We ran HSE06 on Ca3S2Se (space group P-3m1, #164) ((10-10) plane strained biaxially by -2.4%) and found that its calculated band gap is 2.99 eV.
We ran N12 on In2PBi (space group R3m, #160) and found that its calculated band gap is 0.00 eV.
When CuGaI4 (space group I-4, #82) (same cell size and shape as CuAlI4) is calculated with HSE06, the calculated band gap is 2.80 eV.
When CdAlSiN3 (space group P21, #4) ((100) plane strained biaxially by +3%) is calculated with PBEsol+D3(BJ), the calculated band gap is 1.90 eV.
When ZnScSe2 (space group R-3m) is calculated with HSE06, the calculated band gap is 0.00 eV.
We ran HSE06 on LaYCu2S4 (space group P-3m1, #164) ((11-20) plane strained biaxially by -0.75%) and found that its calculated band gap is 2.98 eV.
We ran B1WC on ZrS3 (space group P21/m, #11) and found that its calculated band gap is 2.04 eV. Experimentally, it has a band gap of 2.0 eV (roughly, at an unstated temperature).
We ran PBEsol+D3 on CuBS2 (space group I-42d) (+4.5% uniaxial strain along [001], other dimensions held) and found that its calculated band gap is 1.95 eV. When unstrained CuBS2 (I-42d) is measured, the band gap is 3.61 eV (powder, UV-Vis diffuse reflectance).
We ran HSE06 on Al2SSe2 (space group I41md, #109) (same cell size and shape as Ga2SSe2) and found that its calculated band gap is 3.63 eV.
When Au2PdSn (space group R3m, #160) (same cell size and shape as Au2CuSn) is calculated with r2SCAN+D3(BJ)-ATM, the calculated band gap is 0.00 eV.
When LaCu2Ge2 (space group I4/mmm, #139) is calculated with HISS+SOC, the calculated band gap is 0.00 eV.
When Ga2Al2N3P (space group Cmm2, #35) is calculated with HSE06, the calculated band gap is 0.87 eV.
When YbHgSn (space group P63mc, #186) ((0001) plane strained biaxially by -1%) is calculated with HSE06, the calculated band gap is 0.00 eV.
When ZrGe (space group P21/m, #11) is calculated with HSE06, the calculated band gap is 0.00 eV. In the lab, ZrGe (Pnma) shows a band gap of 0 eV (metallic, no gap).
When Zr2RuZn2 (space group I4/mmm) is calculated with LDA (VWN), the calculated band gap is 0.00 eV.
When TaNb2SiC4 (space group P3m1, #156) is calculated with PBEsol+DMFT, the calculated band gap is 0.00 eV.